lead carbonate (No. 160) by HSE06 → calculated lowest direct bandgap 4.95 eV; vs lab value: PbCO3 (Pnma): band gap 4.4 eV
HgCdAl4O8 (F-43m) by HSE06 → calculated lowest direct bandgap 3.51 eV
rubidium tetrabromopalladate (No. 123) by r2SCAN+rVV10 → calculated lowest direct bandgap 1.50 eV
rubidium thallium bismuth oxide RbTlBi2O4 (No. 5) by HSE06 → calculated lowest direct bandgap 3.02 eV
CsNaHfTe3 (C2/c) by HSE06 → calculated lowest direct bandgap 1.75 eV
Tl2HgSb2Te5 (No. 160) by HSE06 → calculated lowest direct bandgap 0.46 eV
LiOsF6 (R-3) by r2SCAN → calculated lowest direct bandgap 2.13 eV
lithium copper telluride Li5CuTe3 (No. 156) by HSEsol → calculated lowest direct bandgap 2.70 eV, ρ 4.18 g cm⁻³, energy above the lowest-energy combination of other phases 27 meV per atom
manganese iron oxide Mn3FeO4 (No. 16) by r2SCAN+U → calculated lowest direct bandgap 0.58 eV
lithium metaborate (No. 15) by HSE06 → calculated lowest direct bandgap 8.02 eV; vs lab value: LiBO2 (P21/c): optical gap 7.56 eV (vacuum-UV transmission cutoff)
KFeSi2O6 (Fdd2) by PBE → calculated lowest direct bandgap 1.98 eV
scheelite-type lithium holmium tetrafluoride by r2SCAN+rVV10 (remark: 4f levels left out) → calculated lowest direct bandgap 8.87 eV
chalcopyrite silver indium telluride by PBE → calculated lowest direct bandgap 0.05 eV; vs lab value: smallest direct gap 1.12 eV (300 K, absorption)
manganese(III) oxyhydroxide (No. 36) by r2SCAN+U → calculated lowest direct bandgap 0.96 eV
ZrNiPb (F-43m) by HSE06 → calculated lowest direct bandgap 1.24 eV
Cu3BrCl2 (No. 156) by HSE06 → calculated lowest direct bandgap 2.29 eV
CsRb2Bi intermetallic (No. 225) by HSE06 → calculated lowest direct bandgap 0.83 eV, ρ 4.49 g cm⁻³
LiLuGe2O6 (No. 149) by HSE06 → calculated lowest direct bandgap 6.37 eV
cesium silver gold bromide Cs2AgAuBr6 (No. 139) by HSE06 → calculated lowest direct bandgap 0.90 eV
Cs2AlHF4 (No. 123) by HSE06 → calculated lowest direct bandgap 6.28 eV
4H diamond (carbon) by HSE06 → calculated lowest direct bandgap 6.70 eV; vs lab value: C (diamond, Fd-3m): smallest direct gap 7.3 eV (298 K)
barium silver phosphide BaAgP (No. 109) by HSE06 → calculated lowest direct bandgap 0.84 eV
NaLiSiF6 (P312) by r2SCANh → calculated lowest direct bandgap 10.17 eV, ρ 2.87 g cm⁻³, energy above the lowest-energy combination of other phases -3 meV per atom
PbFCl-type lanthanum fluoride sulfide by HSE06 → calculated lowest direct bandgap 2.41 eV; vs lab value: optical gap 3.0 eV (tetragonal, PbFCl type, diffuse reflectance)
Cs2MgHfTe4 (C222) by HSE06 → calculated lowest direct bandgap 2.43 eV
AgSrI (Pnma) by HSE06 → calculated lowest direct bandgap 0.69 eV
magnesium vanadium oxide MgVO2 (No. 166) by HSE06 → calculated lowest direct bandgap 3.58 eV
ZnFe2TcO6 (R32) by r2SCAN → calculated lowest direct bandgap 1.33 eV
strontium copper sulfide SrCu2S2 (No. 164) by HSE06 → calculated lowest direct bandgap 2.17 eV, ρ 4.90 g cm⁻³, energy above the lowest-energy combination of other phases 13 meV per atom
thallium strontium chromium oxide Tl2SrCr2O8 (No. 166) by HSE06 → calculated lowest direct bandgap 3.59 eV
Cu2Mg2Se2S (No. 160) by HSEsol → calculated lowest direct bandgap 1.72 eV, ρ 4.59 g cm⁻³, energy above the lowest-energy combination of other phases 70 meV per atom
barium lanthanum protactinium oxide Ba2LaPaO6 (No. 225) by HSE06 → calculated lowest direct bandgap 5.02 eV